* CCCC on Al-terminated RuAl(100): rev-vdW-DF2 smallest bond length between C of the adsorbate and Al of the surface 2.01 Å, maximum C-C bond length within the adsorbate 1.40 Å
* two-atom system of uncharged Ar and Pt in free space, lowest-lying state found, measured from the free-atom dissociation limit: scalar-relativistic LDA (remark: not checked against measurements) interaction energy ΔE$_{int}$ at 0.7 Å 629.4 eV, interaction energy ΔE$_{int}$ at 0.8 Å 373.9 eV, interaction energy ΔE$_{int}$ at 0.9 Å 224.9 eV
* orthorhombic Hf$_{0.5}$Zr$_{0.5}$O$_2$ thin film between (111)-oriented TiN electrodes, Ti atom (bonded to 4 N at 2.07 to 2.13 Å and 1 O at 2.19 Å; bonded to the added N; in the electrode's outer plane that the polarization points away from) at N on O's site (1.4 Å outside the electrode's outer plane that the polarization points away from) in a stack: PBEsol ΔSCF on r2SCAN geometries (remark: atoms' shifts narrowly missed their lab check; one small model of the interface; the stack's own moments are left out) Ti 2p binding energy shift with respect to the same atom without the defect -0.02 eV, ΔE$_B$^initial(Ti 2p) vs. the same atom without the defect -0.08 eV, contribution of final-state screening to the titanium 2p XPS shift compared with the same atom without the defect 0.06 eV
* the reaction CH2C(C)O* + O* → CHC(C)O* + OH* on Mo(111): optB88-vdW//rev-vdW-DF2 (remark: not checked against measurements) reaction energy for separately adsorbed reactants and products 0.60 eV
* dissociative electron ionisation of an isolated SiH(OH)$_3$ molecule giving neutral Si(OH)$_3$, H⁺ and 2 outgoing electrons: B2GP-PLYP-D3(BJ)//ωB97X-D3(BJ) (remark: not checked against measurements) thermodynamic threshold energy at 0 K 17.62 eV
* alpha-MoCl$_2$: rev-vdW-DF2 V/N 25 Å³/atom; vs experiment: volume 24.79 Å³/atom (diffraction)
* amorphous 1:1:4 indium-gallium-zinc oxide, O atom (bonded to 1 In and 2 Zn; 3.74 Å from the defect) at an O vacancy holding two H (charge +2; as one H on metal and a hydroxyl; the missing O was bonded to 1 In and 3 Zn; nearest metals Zn at 1.9 Å, Zn at 2.0 Å, Zn at 2.4 Å, In at 2.6 Å and Ga at 3.1 Å): HSE06 on r2SCAN geometries (remark: such values missed their lab check; a learned potential made the glass) ¹⁷O C_Q 5.61 MHz
* anatase TiO2 with 5 Sn for Ti in 8 formula units, one quasi-random cell, stress-free, space group P2, the ideal anatase cell's axes a ≤ b: r2SCAN+rVV10 (remark: this method missed its lab check) wavenumber of the soft transverse optical phonon polarised along a 267 cm^-1, soft-mode frequency along the b axis 267 cm^-1, soft-mode wavenumber along c 312 cm^-1, soft-mode fraction of the ionic dielectric constant along a 0.18, relative contribution of the soft mode to the lattice dielectric constant along b 0.18, soft-mode fraction of the ionic dielectric tensor component ε$_{ion}$,cc 0.20
* dissociation of SiClCH₃* into SiCH₃* and Cl* on Si-terminated hexagonal MoSi₂(10-11): harmonic transition-state theory on optB88-vdW//rev-vdW-DF2 (remark: the same calculation in rev-vdW-DF2 missed its lab check on barriers; the saddle has no imaginary mode on a rigid slab; the surface itself rearranges) decadic logarithm of the forward rate coefficient in s⁻¹ at 200 °C 10.5, decadic logarithm of the forward rate coefficient in s⁻¹ at 300 °C 10.7, decadic logarithm of the forward rate coefficient in s⁻¹ at 400 °C 11.0, log10(k$_{rev}$/s⁻¹) at 300 °C, per site at unit coverages 7.4
* Sn_Ga + H near the interface of amorphous Al$_2$O$_3$ on amorphous InGaZnO$_4$, 0.6 Å from interface 1 on the amorphous InGaZnO$_4$ side: HSE06 (remark: one site in one model; one charge is only metastable; includes a wider rearrangement of the stack; this method missed its lab check) defect level (+2/+1) above E$_V$ of a-InGaZnO$_4$ 3.83 eV
* a-Ga-Zn-O (Ga:Zn = 2:1) containing an H_i defect, 168-atom cell, configuration 7, Fermi energy at the conduction band edge, ½H$_2$ reference: r2SCAN (remark: a learned potential made the glass; not checked against measurements) E$_f$ at the most stable site (q = +1) -0.58 eV, formation energy at the most stable site in charge state -1 (hydride only at charge -1) 0.34 eV
* a-In-Ga-O (In:Ga = 1:1) containing an H_i defect, in charge state -1, bonded as H–O(In)3 with O–In distances 2.14, 2.19, 2.34 Å, next O 1.54 Å from H: r2SCAN (remark: a learned potential made the glass; this method's wavenumbers just missed their lab check) O-H stretching vibration wavenumber without anharmonic correction 2631 cm^-1, oxygen–hydrogen bond length 1.020 Å, Bader charge of H 0.62 e
* the gas-phase dissociative electron attachment e⁻ + GaH2(OtBu) → GaH2⁻ + OtBu: PBE0-D3(BJ)//ωB97X-D3(BJ) (remark: not checked against measurements) thermodynamic threshold energy at 0 K 2.76 eV
* InGaZnO$_4$ in the amorphous phase, In atom (bonded to 5 O; 3.04 Å from the defect) at interstitial H (charge -1; as a hydroxyl; nearest metals Ga at 2.5 Å, Zn at 2.7 Å, In at 3.0 Å, In at 3.2 Å and Zn at 3.6 Å): HSE06 on r2SCAN geometries (remark: such values missed their lab check, which had only other elements; a learned potential made the glass; metals trap two of the electrons, and in HSE06 such forms are almost never as stable as charge +1; includes a lasting rearrangement of the glass) indium-115 quadrupolar coupling C_Q -375 MHz
* reaction MoCl$_2$⁺(g) → MoCl⁺(g) + Cl(g): ωB97M-V//ωB97X-D3(BJ) (remark: not checked against measurements) D(0 K) 3.24 eV
* monoclinic ZrO$_2$($\bar{1}$11), hydroxylated (4.5 bridging OH per nm²), reaction HfCp(OMe)3 → Hf(C5H5)(OMe)2* + OMe* (with one of the surface's OH pulled off it and onto the Hf; HfCp(OMe)3 = (cyclopentadienyl)trimethoxohafnium), simulation cell cross-section 1.33 nm²: r2SCAN+rVV10 Bader charge of the reacting Zr atom at the transition state 2.68 e, Bader charge of the reacting Hf atom at the transition state 2.57 e
* amorphous 4:2:3 indium-gallium-zinc oxide, O atom (bonded to 2 In, 1 Ga and 1 Zn; 3.27 Å from the defect) at interstitial H (charge +1; as a hydroxyl; nearest metals Zn at 2.3 Å, Zn at 2.6 Å, Zn at 2.7 Å, In at 2.8 Å and In at 2.8 Å): r2SCAN (remark: not checked against measurements; a learned potential made the glass; without the cell's charged background, about 0.2 eV higher per unit of positive charge; with the core hole its sign may differ) initial-state O 1s core-level binding energy shift relative to the O average in the defect-free film -0.14 eV, initial-state ΔBE(O 1s) vs. the same atom without the defect 0.24 eV
* amorphous In-Ga-Zn oxide (In:Ga:Zn = 2:2:1), O atom (bonded to 1 In, 2 Ga and 1 Zn; to 1 In and 2 Ga without the defect; 2.98 Å from the defect) at interstitial H (charge -1; as H on metal; nearest metals Zn at 1.8 Å, In at 1.8 Å, Ga at 2.5 Å, Ga at 3.1 Å and In at 3.2 Å): r2SCAN (remark: such values missed their lab check; a learned potential made the glass; usually not the lowest form at this charge; the sign means little, as η is near 1) ¹⁷O C_Q 2.91 MHz, EFG asymmetry parameter η 0.96
* dissociative electron attachment to gas-phase In(O$_2$CH) giving O$_2$CH⁻ and In: B2GP-PLYP-D3(BJ)//ωB97X-D3(BJ) (remark: not checked against measurements) thermodynamic threshold energy at 0 K 1.05 eV
* zinc-blende GeSi, germanium-site zinc, modeled as ordered, q = -2 defects at 1E20/cm³, no phonon scattering by electrons or holes: HSE06 (partly with r2SCAN force constants) + T-matrix and Boltzmann transport (remark: the same calculation in r2SCAN missed its lab check on dopants that give free carriers; the real, disordered material conducts heat much less well) ⟨τ$_{ph}$-def⁻¹⟩ at 0.5 THz 0.0065 ns⁻¹, ⟨τ$_{ph}$-def⁻¹⟩ at 1 THz 0.10 ns⁻¹, ⟨τ$_{ph}$-def⁻¹⟩ at 1.5 THz 0.56 ns⁻¹, ⟨τ$_{ph}$-def⁻¹⟩ at 2 THz 2.6 ns⁻¹, ⟨τ$_{ph}$-def⁻¹⟩ at 3 THz 52 ns⁻¹, ⟨τ$_{ph}$-def⁻¹⟩ at 4 THz 36 ns⁻¹
* tantalum silicide Ta$_2$Si in I4/mcm, r2SCAN-optimized geometry: r2SCAN+SOC specific Sharvin conductance, (001) plane 0.358 ×10¹⁵ S/m², specific Sharvin conductance, (100) plane 0.285 ×10¹⁵ S/m², specific Sharvin conductance, (110) plane 0.291 ×10¹⁵ S/m², specific Sharvin conductance, (101) plane 0.334 ×10¹⁵ S/m², specific Sharvin conductance, (111) plane 0.334 ×10¹⁵ S/m²
* amorphous SiO$_2$ surface bearing 4.1 OH groups per nm², reaction O-SiHMe(OEt)* + H2O → O-SiHMe(OH)* + EtOH (co-reactant's ligand exchange; following O-H* + SiHMe(OEt)2 → O-SiHMe(OEt)* + EtOH; the grafted Si is bonded to one O of the surface), periodic surface cell, 1.45 nm²: transition-state theory on ωB97M-V//r2SCAN+rVV10 (remark: r2SCAN+rVV10 missed its lab check on barriers; one patch of a glass that a learned potential made) common logarithm of the barrier-crossing frequency per free site, in s⁻¹, from the gas at 1 Torr and 100 °C -6.9, common logarithm of the barrier-crossing frequency per free site, in s⁻¹, from the gas at 1 Torr and 200 °C -5.2, common logarithm of the barrier-crossing frequency per free site, in s⁻¹, from the gas at 1 Torr and 300 °C -4.1, common logarithm of the barrier-crossing frequency per free site, in s⁻¹, from the gas at 1 Torr and 400 °C -3.3, lg(k/s⁻¹), adsorbed state → TS, at 100 °C -1.9, lg(k/s⁻¹), adsorbed state → TS, at 200 °C 0.9
* initially bare α-Al2O3(0001), after adsorbing 7.3 HCl per nm², reaction HCl(g) → HCl(surface, split or whole), 1.37 nm² cell: RPBE//r2SCAN+rVV10 (remark: not checked against measurements; a rebuilt layer, which a real surface needn't reach) average ΔE of reaction over the coverage range from zero to the present coverage -1.14 eV, coverage-averaged reaction energy, 5.1 nm⁻² → this coverage -0.09 eV
* aqueous cleavage of the B-O bond of B(OH)2-OH by H2O2 (keeping its O-O bond), microsolvated by 3 extra waters, 1 mol/L etchant, associative route: ωB97M-V/SMD//B3LYP-D4 (remark: this method missed its lab check) ΔE$_{elec}$ of the reactant complex vs. separated reactants -28.3 kJ/mol, electronic energy of the first transition structure (B–O formation accompanied by H transfer) measured from the reactants at infinite separation 11.1 kJ/mol, ΔE$_{el}$ (separated reactants → INT1 adduct) 4.4 kJ/mol, electronic energy change from the isolated reactants to transition state 2 (hydrogen transfer) 4.0 kJ/mol, electronic energy of the second intermediate (adduct) relative to the isolated reactants -7.7 kJ/mol, electronic energy ΔE of the third TS (rupture of the B–O bond) measured from the isolated reactants -1.6 kJ/mol